HSE12s predicts that Cs2PdF3Br (space group Amm2, no. 38) has a computed E_g (direct) of 3.781 eV.
HSE06 hybrid DFT predicts that Rb3TcO4 (space group I-42m, no. 121) has a computed E_g (direct) of 2.607 eV.
MS1 predicts that Ca4MgTe4S (space group Immm, no. 71) has a computed E_g (direct) of 2.219 eV.
DFT (PBEsol) gives ordered Mg0.5Zn0.5Co2S4 (space group F-43m, no. 216) ((111) plane strained biaxially by -1%) a computed E_g (direct) of 0.665 eV.
rVV10 gives C18H4Br4N4S4 (space group P-1, no. 2) (pressurized to 2 GPa) a computed E_g (direct) of 1.157 eV.
r2SCANh predicts that SnPbGe4Si10 (space group Amm2, no. 38) has a computed E_g (direct) of 1.063 eV.
PBEsol+SOC predicts that ordered LiAl0.5Ga0.5Se2 (space group I-4, no. 82) has a computed E_g (direct) of 2.403 eV.
PBE0 gives Sc2GeO4 (space group Fd-3m, no. 227) a computed E_g (direct) of 4.248 eV.
HSE06+D3(BJ) predicts that C22H14N2 (space group P21/c, no. 14) has a computed E_g (direct) of 2.880 eV.
rVV10 gives HgCl2 (space group P-3m1) a computed E_g (direct) of 2.030 eV. Experimentally, HgCl2 (Pnma) has an optical gap of 4.45 eV (300 K, optical absorption edge).
mTASK gives tetragonal calcium titanium oxide (space group I4/mcm, no. 140) (uniaxial [001] strain of -2.25%) a computed E_g (direct) of 3.360 eV. When unstrained CaTiO3 (orthorhombic perovskite, Pnma) is measured, the smallest direct gap is 3.5 eV (Gamma-Gamma, approximate).
HSE06 hybrid DFT predicts that NaInHfF6 (space group P312, no. 149) has a computed E_g (direct) of 5.555 eV.
SCAN+rVV10 gives Al8PAs5Sb2 (space group R3m) a computed E_g (direct) of 1.074 eV.
GLLB-SC gives LiZnCdGaSe4 (space group I-4, no. 82) ((110) plane strained biaxially by +2.25%) a computed E_g (direct) of 2.425 eV.
HSEsol gives ordered GaTe0.5Se0.5 (space group P-6m2, no. 187) a computed E_g (direct) of 0.878 eV. When GaTe0.5Se0.5 (alloy, monoclinic, C2/m) is measured, the band gap is 1.8 eV (nanostructure, photoluminescence).
HSEsol predicts that CsNa2As (space group Fm-3m, no. 225) has a computed E_g (direct) of 1.271 eV and a directional harmonic mean hole mass ⟨1/m_h*⟩⁻¹ of 0.264 mₑ.
PBE0 gives ordered RbSr0.5Ca0.5As0.5P0.5 (space group Pm, no. 6) a computed E_g (direct) of 2.638 eV.
HSE06 hybrid DFT gives BTe (space group Fmm2, no. 42) (+3.38% shear deformation between [010] and [100]) (remark: doubtful: the k-points may have missed a band edge, or a crossing of bands) a computed E_g (direct) of 3.138 eV.
DFT (PBEsol) gives ordered Cs2NaSb0.5P0.5 (space group P-6m2, no. 187) a computed E_g (direct) of 0.510 eV.
HSE06 hybrid DFT gives RaBi2O6 (space group P-31m) a computed E_g (direct) of 2.799 eV, a Voigt–Reuss–Hill shear modulus of 31.99 GPa, an E_Hill of 84.26 GPa, a C11 of 161.4 GPa, a C12 of 86.21 GPa and a C13 of 42.11 GPa.
evGW@r2SCAN gives Ga2In4P5As (space group P3m1, no. 156) a computed E_g (direct) of 1.063 eV.
r2SCAN0 gives In3Al2BP6 (space group P3m1, no. 156) (pressurized to 3 GPa) a computed E_g (direct) of 1.443 eV.
HSE06 hybrid DFT predicts that Pb3Sn2ZnTe6 (space group C2/m, no. 12) has a computed E_g (direct) of 0.791 eV.
HSE06 hybrid DFT predicts that ordered KSbS0.5Se1.5 (space group P1, no. 1) (pressurized to 8 GPa) has a computed E_g (direct) of 1.293 eV and a directional harmonic mean hole mass ⟨1/m_h*⟩⁻¹ of 0.463 mₑ.